DFT-PBEsol predicts that Sr4MnO6 in R-3c has a shear modulus of 60 GPa and an elastic modulus of 150 GPa.

DFT-r2SCAN gives ScTiSi in P4/nmm a mean formation energy of a set of vacancies of 2.49 eV.

DFT-PBEsol predicts that KLa4In2N3 in R-3m has a compression modulus of 52 GPa.

r2SCAN+rVV10 predicts that Sn2(BF4)F3 in P21/m (spin polarisation off) has a calculated lowest direct bandgap of 4.52 eV.

As measured, BaSnO3 (Pm-3m) has a band gap of 3.0 eV (cubic perovskite, indirect, approximate). DD-r2SCANH with spin-orbit coupling predicts that cubic BaSnO3 in Pm-3m has a calculated bandgap of 3.5 eV.

Experiment gives Nd2Si2O7 (P212121) a volume of 13.84 Å³/atom (diffraction). DFT-r2SCAN predicts that Nd2Si2O7 in P41212 has an average volume per atom of 13 Å³/atom.

DFT-r2SCAN gives ScPdAs in F-43m a compression modulus of 118 GPa.

the study of doping limits (r2SCAN, against HSE06's band edges) predicts that Al8Sb2Te9 in P21 has an EF − EV at the p-type doping limit of 0.76 eV, an EC − EF at the n-type doping limit of 0.29 eV and a minimum of the electron and hole doping limits of 0.29 eV.

DFT-r2SCAN gives a (001)-oriented CaGaTaO5 surface in C2/c (against: SiC) (remark: about 0.8 eV more on a face of like energy) an IE (semilocal DFT) of 6.95 eV and a semilocal EA of 2.70 eV.

r2SCAN+rVV10 predicts that K3NaSn2S6 in C2/m has a ΔEf of -1.1 eV atom⁻¹.

DFT-r2SCAN predicts that a (0001)-oriented Hf7B10N2 surface in P-6m2 has a surface energy of 3.1 J/m^2.

DFT-r2SCAN gives Hf3SnSi4O16 in P-4m2 a net magnetic moment μ of 0.0 μB per atom.